CH2ON4 (P41212): calculated and measured properties

Volume
- calculated, r²SCAN+rVV10: 9.88 Å³/atom
- measured: 10.51 Å³/atom (296 K, diffraction)